DFT (PBEsol) run on NiMn5N5 in P4/mmm finished: net magnetic moment μ = 0.00 Bohr magnetons per atom
DFT (r2SCAN) run on θ-TaN in P-6m2 finished: mass density = 15.03 g/cc, energy relative to competing phases = 20 meV per atom, cohesive energy per atom = 7.67 eV per atom, Fermi-level density of states = 0.03 per eV per atom; vs measured: TaN (hexagonal, P-62m): cohesive energy 7.8 eV per atom (atomization enthalpy at 298 K, thermochemical cycle); TaN (phase not stated): density 13.8 g/cm³ (given as specific gravity)
DFT (r2SCAN) run on BeLa2O4 in P2_1/c finished: ion-clamped dielectric constant = 4.50, frequency of the softest optical mode at the Brillouin-zone center = 67 1/cm, highest Γ-point phonon frequency including LO–TO splitting = 863 1/cm, average frequency of the IR-active modes = 145 1/cm
DFT (r2SCAN) run on AlB2-type LuB2 in P6/mmm, (11-22) surface finished: surface energy σ = 2.45 J/m²
G₀W₀@r2SCAN run on phosphorus oxynitride in Pca2_1 finished: computed smallest direct gap from G0W0 with spin-orbit coupling = 7.41 eV, computed energy difference between the lowest direct and fundamental quasiparticle gaps (G₀W₀ including spin–orbit coupling) = 0.05 eV
the Boltzmann equation for a metal (on r2SCAN's electron-phonon coupling, with PBEsol's spin-orbit correction) run on Sc7As5Te2 in R-3m, spin-orbit: if heavy finished: phonon contribution to the electrical resistivity at room temperature at the r2SCAN level, with any spin-orbit coupling (SOC) correction included = 21.78 uOhm cm, minimum over directions of the phonon-limited resistivity ρ at room temperature (r2SCAN, with SOC correction if any) = 14.69 uOhm cm, maximum-to-minimum directional resistivity ratio from r2SCAN with any spin-orbit coupling correction = 43.10, electron λ_mfp (300 K, r2SCAN, any SOC correction applied) = 15.2 nm, r2SCAN Drude scattering time τ of electrons at room temperature, including any SOC correction = 30.5 fs, r2SCAN resistivity of a square wire of width 8 nm at room temperature, including any spin-orbit correction = 31.2 uOhm cm
optB86b-vdW run on RuTeSe in Pca2_1 finished: formation energy per atom = -0.36 eV per atom
r2SCAN+rVV10 run on Se2S in P2/c finished: mass density = 3.89 g/cc, energy relative to competing phases = 54 meV per atom, cohesive energy per atom = 2.77 eV per atom
DFT-LDA run on Zr3Sc2Te6 in P-31m finished: spin-fluctuation repulsion μs = 0.22
DFT (r2SCAN) run on 4H-gallium(III) nitride, (10-10) facet finished: surface energy σ = 2.17 J/m²
DFT (r2SCAN) run on NbYB4 in P6/mmm, (10-12) facet finished: surface energy σ = 2.47 J/m²
DFT (r2SCAN) run on LaAcO2Te in P3m1 finished: high-frequency dielectric constant ε∞ (r2SCAN) = 5.59
DFT (r2SCAN) run on MgScB4 in Immm, spin-orbit: if heavy finished: r2SCAN resistivity of a square wire of width 8 nm at room temperature, including any spin-orbit correction = 28.3 uOhm cm
r2SCAN+rVV10, for the best-conducting or the mean polarisation run on Zr2SrN3 in P-3m1 finished: lowest plasmon excitation energy (polarization-averaged or polarized along the best-conducting direction) = 1.78 eV
hybrid DFT (HSE06) run on LiInO2 in R-3m finished: computed energy band gap = 4.04 eV; vs measured: LiInO2 (tetragonal, I41/amd): band gap 4.0 eV (powder, UV-vis diffuse reflectance)
DFT (r2SCAN) run on Ca3ZnAl2Si3 in P-62m finished: bulk modulus K = 61 GPa